Computed values

crystal, space group, system, experimental value, method, remark, result
ordered Cs0.5Na0.5Cu3S2, Cmcm, -, -, DFT-r2SCAN, -, mean atomic volume 18 Å³ per atom
cadmium indium gallium telluride (CdInGaTe4), I-4, -, -, DFT-HSE06, -, calculated E_g (direct) 1.79 eV
CsSrCrUO6, F-43m, -, -, DFT-HSE06, -, calculated E_g (direct) 3.29 eV; ρ_calc 7.22 g/cm3
orthorhombic perovskite YGaO3, -, -, -, mBJ, -, calculated minimum direct gap minus fundamental gap with the modified Becke–Johnson potential 0.00 eV
Cs2PdI3Cl, Amm2, -, -, r2SCAN+rVV10, -, ρ_calc 4.20 g/cm3; E_compound − E_competing phases 42 meV/atom; cohesive energy (E_coh) 2.93 eV/atom
copper mercury sulfide (Cu2HgS2), C2, -, -, DFT-r2SCAN, -, mean atomic volume 20 Å³ per atom
Y3Ta5C7, R3m, -, -, DFT-PBE, -, formation energy from the elements -0.5 eV/atom
MnFe2O4 (manganous ferrite), Imma, "double counting: following, kelvin: 600", -, PBEsol+DMFT at 600 K, -, relative DMFT spectral weight of the magnetic ions at the poorer gap edge (taken as 0 for no gap or a gap set by a wide band) 27 %
U-Ni-Ga compound UNiGa2, Cmcm, -, -, DFT-r2SCAN, -, E_compound − E_competing phases 25 meV/atom
CrGeO3, P21/c, -, -, r2SCAN+U, -, mean atomic volume 10 Å³ per atom
K5YO4, I-42m, -, -, DFT-HSE06, -, calculated VBM–CBM gap 3.8 eV
Tl3BS3, P21/m, -, -, DFT-PBE, -, magnetic moment per atom 0.0 μ_B/atom
K2NaAlH6, Fm-3m, -, -, DFT-r2SCAN, -, mean atomic volume 13 Å³ per atom
lutetium tantalum oxide (Lu3TaO7), P-1, -, -, r2SCANh, -, calculated E_g (direct) 4.81 eV; ρ_calc 9.76 g/cm3; E_compound − E_competing phases 6 meV/atom
K3VS4 (tripotassium tetrathiovanadate), I-43m, -, -, r2SCAN+rVV10, -, ρ_calc 2.27 g/cm3; E_compound − E_competing phases 54 meV/atom; cohesive energy (E_coh) 3.84 eV/atom
TaTe2 (tantalum(IV) telluride), R3m, -, -, r2SCAN+rVV10, -, "largest atom-resolved magnetic moment 0.39 μB; net magnetization 0.05 T; absolute value of the spin polarization at E_F 14 %; lowest energy among non-FM spin configurations, referenced to FM 8 meV per magnetic atom"
CsCdBrCl2, P4/mmm, -, -, r2SCAN with spin-orbit coupling, -, "r²SCAN spin-splitting energy ΔE at the VBM 0.000 meV; valence-band-edge Rashba constant calculated with r²SCAN 0.00 eV Å; r2SCAN spin splitting at the conduction band minimum 0.000 meV; α_R (CBM, r2SCAN) 0.00 eV Å; valley splitting energy at the top of the valence band with the r2SCAN meta-GGA 0.000 meV"
rubidium cobalt nickel hydride (RbCoNiH6), Imma, -, -, DFT-r2SCAN, -, "largest atom-resolved magnetic moment 0.74 μB; net magnetization 0.00 T; absolute value of the spin polarization at E_F 0.0 %; lowest energy among non-FM spin configurations, referenced to FM -41 meV per magnetic atom"
TlBCl4, I41/amd, -, -, DFT-r2SCAN, -, ρ_calc 3.37 g/cm3; cohesive energy (E_coh) 3.37 eV/atom
cesium chromium bismuth arsenide (Cs3Cr3Bi7As2), Cm, -, -, DFT-r2SCAN, -, "largest atom-resolved magnetic moment 3.28 μB; net magnetization 0.06 T; absolute value of the spin polarization at E_F 3 %; lowest energy among non-FM spin configurations, referenced to FM -235 meV per magnetic atom"
cesium gold fluoride (CsAuF2), I4/mcm, -, -, DFT-HSE06, -, formation energy from the elements -1.7 eV/atom
strontium manganese zinc germanide (SrMnZnGe2), I-4m2, -, -, DFT-r2SCAN, -, mean atomic volume 20 Å³ per atom
Li2BeH4 (lithium tetrahydridoberyllate), R-3, compare: structure, "Li2BeH4 (P21/c): volume 8.76 Å³/atom (293 K, diffraction)", DFT-PBEsol, -, volume calculated with the PBEsol functional 13.01 Å³ per atom; energy of formation ΔE_f (GGA-PBEsol) -0.270 eV/atom
Y4MgO4S3, R-3m, -, -, DFT-r2SCAN, -, formation energy from the elements -3.2 eV/atom
lithium neodymium sulfide (LiNdS2), P4/mmm, -, -, DFT-HSE06, 4f levels left out, calculated E_g (direct) 1.07 eV
MgSO4, P3121, -, MgSO4 (orthorhombic): density 2.93 g/cm³ (observed density); MgSO4 (phase not stated): cohesive energy 4.668 eV per atom (from formation enthalpy), DFT-PBE, -, ρ_calc 2.21 g/cm3; cohesive energy (E_coh) 4.75 eV/atom
Mn-Cu-Zn compound MnCuZn, P-3m1, -, -, DFT-r2SCAN, -, ρ_calc 7.63 g/cm3; cohesive energy (E_coh) 2.94 eV/atom; N(E_F) 0.374 per eV per atom
Ta-Os compound Ta3Os, Fm-3m, NSP calculation, -, DFT-PBE, -, formation energy from the elements -0.3 eV/atom
lithium platinum rhodium fluoride (LiPtRhF6), P-31c, -, -, DFT-r2SCAN, -, magnetic moment per atom 0.0 μ_B/atom
europium vanadium oxide (EuVO3), Pnma, -, -, DFT-PBE, -, formation energy from the elements -2.8 eV/atom
EuCl2 (europous chloride), Fm-3m, -, -, DFT-r2SCAN, -, calculated VBM–CBM gap 1.4 eV
thallium fluoride (TlF2), C2/c, -, -, r2SCAN+rVV10, -, mean atomic volume 17 Å³ per atom